DFT results

Cd3(OH)2Cl4 (No. 156)
functional: HSE06+D3
volume: 17.4 Å³/atom

infinite-layer CaCuO2
functional: r²SCAN+U
volume: 11.7 Å³/atom

ordered Rb0.5Na0.25Li0.25CaI3 (No. 12)
functional: DFT (r2SCAN)
volume: 44.3 Å³/atom

Ba3Ga2O6 (No. 139)
functional: DFT (r2SCAN)
volume: 15.4 Å³/atom

VBO4 (No. 141)
functional: DFT (r2SCAN)
volume: 7.9 Å³/atom

Fe3Pd5 (Cmmm)
functional: DFT (r2SCAN)
volume: 14.1 Å³/atom

Mg3Nb6O11 (No. 164)
functional: DFT (r2SCAN)
volume: 11.8 Å³/atom
experiment: volume = 11.80 Å³/atom (diffraction)

BeGa2SiN4 (Pna21)
functional: DFT (r2SCAN)
volume: 9.8 Å³/atom

MgHfB4 (No. 191)
functional: DFT (r2SCAN)
volume: 9.8 Å³/atom

Ca3MgS4 (No. 166)
functional: DFT (r2SCAN)
volume: 21.6 Å³/atom

Mg4ZnO5 (I4/m)
functional: hybrid DFT (HSE06)
volume: 9.4 Å³/atom

Ba5O4 (No. 87)
functional: DFT (r2SCAN)
volume: 24.3 Å³/atom

CuMo4O12 (No. 2)
functional: r²SCAN+U
volume: 14.2 Å³/atom

AlZrTe (No. 129)
functional: DFT (r2SCAN)
volume: 22.5 Å³/atom

chromium diphosphide (No. 36)
functional: DFT (r2SCAN)
volume: 12.8 Å³/atom

ScPt5Ga2 (No. 139)
functional: DFT (r2SCAN)
volume: 15.2 Å³/atom